Simulation summary

double perovskite Ba₂MgMoO₆
functional: r2SCAN, harmonic
softest optical mode frequency at the Γ point (r2SCAN, negative for an unstable mode): 122 cm⁻¹
maximum Γ-point phonon frequency ω_max (r²SCAN, no non-analytic term correction): 779 cm⁻¹
lowest phonon frequency at cell-doubling wave vectors from r2SCAN (negative values denote imaginary modes): 85 cm⁻¹
r²SCAN minimum phonon frequency (negative if imaginary, otherwise set to 0): 0 cm⁻¹
phonon cutoff frequency from r2SCAN: 779 cm⁻¹
centre of gravity of the r²SCAN vibrational density of states: 322 cm⁻¹
measured: highest zone-centre phonon = 779 cm⁻¹ (powder, Raman)

orthorhombic ThMoSi₂ in Pnma, #62
functional: r2SCAN, harmonic
softest optical mode frequency at the Γ point (r2SCAN, negative for an unstable mode): 81 cm⁻¹
maximum Γ-point phonon frequency ω_max (r²SCAN, no non-analytic term correction): 399 cm⁻¹
lowest phonon frequency at cell-doubling wave vectors from r2SCAN (negative values denote imaginary modes): 51 cm⁻¹
r²SCAN minimum phonon frequency (negative if imaginary, otherwise set to 0): 0 cm⁻¹
phonon cutoff frequency from r2SCAN: 418 cm⁻¹
centre of gravity of the r²SCAN vibrational density of states: 222 cm⁻¹

tetragonal cadmium diarsenide in I4₁22, #98
functional: r2SCAN+rVV10, harmonic
softest optical mode frequency at the Γ point (r2SCAN, negative for an unstable mode): 50 cm⁻¹
maximum Γ-point phonon frequency ω_max (r²SCAN, no non-analytic term correction): 258 cm⁻¹
lowest phonon frequency at cell-doubling wave vectors from r2SCAN (negative values denote imaginary modes): 26 cm⁻¹
r²SCAN minimum phonon frequency (negative if imaginary, otherwise set to 0): 0 cm⁻¹
phonon cutoff frequency from r2SCAN: 264 cm⁻¹
centre of gravity of the r²SCAN vibrational density of states: 144 cm⁻¹

rhombohedral Ni₅CoS₈ in R3̄m, #166
functional: r2SCAN, harmonic
softest optical mode frequency at the Γ point (r2SCAN, negative for an unstable mode): 155 cm⁻¹
maximum Γ-point phonon frequency ω_max (r²SCAN, no non-analytic term correction): 416 cm⁻¹
lowest phonon frequency at cell-doubling wave vectors from r2SCAN (negative values denote imaginary modes): 87 cm⁻¹
r²SCAN minimum phonon frequency (negative if imaginary, otherwise set to 0): 0 cm⁻¹
phonon cutoff frequency from r2SCAN: 416 cm⁻¹
centre of gravity of the r²SCAN vibrational density of states: 267 cm⁻¹